Calculated properties

1T-NbSe2 (P-3m1) by r²SCAN+rVV10 → mean atomic volume 22.1 Å^3/atom [lab value: NbSe2 (P-6m2): volume = 21.56 Å³/atom (diffraction)]
N<sub>2</sub>SbTh<sub>2</sub> (I4/mmm), under biaxial strain of -3% in the (001) plane by r²SCAN+SOC → electronic DOS in a window of about ±0.2 eV centered on the Fermi energy 0.177 states/eV per atom, energy difference ΔE with respect to the unstrained lattice 26.15 meV atom⁻¹, average in-plane stress (σ<sub>xx</sub> + σ<sub>yy</sub>)/2 (tensile > 0) -6.355 GPa
InLa<sub>2</sub>Ru<sub>6</sub>Si<sub>3</sub> (Pmm2), uniaxially strained by +3% along [001], zero transverse strain by RPBE → electronic DOS in a window of about ±0.4 eV centered on the Fermi energy 0.828 states/eV per atom
ordered PbSe<sub>0.5</sub>Te<sub>0.5</sub> (R-3m), under biaxial strain of +1% in the (0001) plane by GFN1-xTB (tight binding) → energy difference ΔE with respect to the unstrained lattice 1.418 meV atom⁻¹, average in-plane stress (σ<sub>xx</sub> + σ<sub>yy</sub>)/2 (tensile > 0) 0.817 GPa
zinc telluride (ZnTe), +1.5% [110] uniaxial strain by PBE0@PBE → computed direct band gap 2.582 eV [lab value: unstrained ZnTe (sphalerite, F-43m): band gap = 2.2 eV]
As<sub>3</sub>LaO<sub>8</sub> (Cm) by LDA → m<sub>e</sub>* 1.36 mₑ
anhydrous calcium sulfate (CaSO<sub>4</sub>) (F-43m), -1% [111] uniaxial strain by PET-MAD-S 1.6 (machine-learned potential) → mean atomic volume 25.3 Å^3/atom [lab value: unstrained CaSO4 (Cmcm): volume = 12.71 Å³/atom (diffraction)]
CoIr<sub>2</sub>NiSi<sub>4</sub> (Pm) by SCAN → electronic DOS in a window of about ±0.2 eV centered on the Fermi energy 0.280 states/eV per atom
KLaO<sub>2</sub> (R-3m) by LDA → a 3.663 angstrom, c-axis length 18.14 angstrom, calculated density 4.965 g/cm3, mean nearest-neighbor separation 2.517 angstrom [lab value: a = 3.7, c = 18.71 Å (α-NaFeO2 type, X-ray powder diffraction), density = 4.68 g/cm³ (α-NaFeO2 type, powder, directly measured, not X-ray density)]
ScGa2AlO6 (Cm), at 10 GPa by LDA → m<sub>e</sub>* 0.35 mₑ
BaEuO<sub>6</sub>V<sub>2</sub> (P4/mmm) by PET-OMat-S (machine-learned potential) (remark: without LO-TO splitting) → top zone-centre optical mode 504 cm^-1
HfSe<sub>4</sub>V (P-3m1), under biaxial strain of -2% in the (0001) plane by PBE+D3(BJ) → mean atomic volume 20.9 Å^3/atom
La<sub>2</sub>O<sub>6</sub>W (Ccce) by PET-OMAD-S (machine-learned potential) → lowest zone-centre optic mode frequency (negative when imaginary) 33.67 cm^-1
Na3VGe2O7 (P63/mmc) by PBE+U → a 5.641 angstrom, c-axis length 14.20 angstrom
Ba2CaWS6 (I4/m), +3% biaxial strain in the (100) plane by HSE06@PBE (remark: doubtful: the step to a band edge, which was taken from another method's bands, may not hold here) → computed electronic band gap 1.03 eV
ordered Mo<sub>0.5</sub>W<sub>0.5</sub>Se<sub>2</sub> (P-6m2) by PBE+D3(BJ) → formation energy -0.62 eV/atom